Calculated properties

QSGW gives magnesium cyanamide [P63/mmc] (sheared by +4.5% between the [1-100] and [0001] axes) a calculated band gap of 7.10 eV.
HSE06 predicts that CaCu3B2 [P6/mmm] has a calculated band gap of 0.00 eV.
LDA gives Ga5PAsSb3 [R3m] ((10-10)-plane biaxial strain: +1.6%, cell clamped out of plane) a calculated band gap of 0.00 eV.
BEEF-vdW predicts that Ca2CdTe2S [Immm] has a calculated band gap of 0.83 eV.
HSE06 gives BeCdGe2Bi4 [I-4] a calculated band gap of 0.00 eV.
HSE06 predicts that Ruddlesden–Popper Sr3Ti2O7 [I4/mmm] (-0.8% biaxial strain in the (001) plane) has a calculated band gap of 3.48 eV. Experimentally, unstrained Sr3Ti2O7 (I4/mmm) has a band gap of 3.44 eV (powder, 295 K, diffuse reflectance).
TM predicts that Hf2RuPd [Fm-3m] has a calculated band gap of 0.00 eV.
HSE06 predicts that SrIn2I4 [C2/m] has a calculated band gap of 3.19 eV.
HSE06 gives Ti2MoGe2Si4 [C222] a calculated band gap of 0.00 eV.
MS2 gives MgTl2Se4 [P-42m] a calculated band gap of 0.62 eV.
PBEsol gives WZnAl2 [I-4m2] (-2% (001) biaxial strain) a calculated band gap of 0.00 eV.
vdW-DF-C09 predicts that MgO [R3m] has a calculated band gap of 3.40 eV. As measured, MgO (phase not stated) has a band gap of 7.8 eV (bulk value, approximate).
LDA predicts that IrPS [P213] has a calculated band gap of 1.62 eV.
HSE12 predicts that W2Si3C5 [R3m] has a calculated band gap of 0.00 eV.
r2SCAN predicts that Ru2TiAl3 [Amm2] has a calculated band gap of 0.00 eV.
LDA gives CsCdBi [P4/nmm] (+3.6% shear strain between [100] and [001]) a calculated band gap of 0.00 eV.
LAK predicts that ZrPt2Ni [P4/mmm] has a calculated band gap of 0.00 eV.
HSE06 predicts that L12 TiIr3 [Pm-3m] (+1% biaxial strain in the (111) plane) has a calculated band gap of 0.00 eV.
evGW0@r2SCAN gives InGa3As4 [Pm] (on the lattice of InGa3P4) a calculated band gap of 1.60 eV. Experimentally, In0.25Ga0.75As (alloy, F-43m) has a band gap of 1.18 eV (film, strained on GaAs, optical measurement).
HSE03 predicts that Ga3AlBAs5 [Imm2] has a calculated band gap of 1.11 eV.
vdW-DF3-opt2 gives D019 titanium trialuminide a calculated band gap of 0.00 eV. Experimentally, TiAl3 (phase not stated) has a band gap of 0 eV (metallic, no gap).
HSE06 gives Co2Al2Ge [P-3m1] a calculated band gap of 0.00 eV.
HSE06 gives Mg2AsCl [P4/mmm] a calculated band gap of 0.30 eV.
GW (G₀W₀@HSE06) predicts that Al4BP5 [R3m] has a calculated band gap of 2.21 eV.
HSE06 gives Sr2AgSi [Amm2] a calculated band gap of 0.00 eV.
HSE06 gives Cd3Se2Te [C2] a calculated band gap of 0.69 eV.
MN12-SX predicts that 4H-silicon carbide [P63mc] ((10-10)-plane biaxial strain: +3%, cell clamped out of plane) has a calculated band gap of 2.95 eV. When unstrained SiC (4H, P63mc) is measured, the band gap is 3.23 eV (indirect).
PBEsol0 gives CsLuO2 [P63/mmc] a calculated band gap of 4.66 eV.
evGW0@r2SCAN gives InAlSb2 [P3m1] (-2.25% (0001) biaxial strain) a calculated band gap of 1.14 eV.
HISS+SOC gives BaW2S6 [C2/m] a calculated band gap of 1.58 eV.
HSE06 gives Ti2CuAl [Pmmm] a calculated band gap of 0.00 eV.
r2SCAN predicts that Cs2MgPbSe4 [I-42m] (cell parameters taken from Cs2MgPbTe4) has a calculated band gap of 1.32 eV.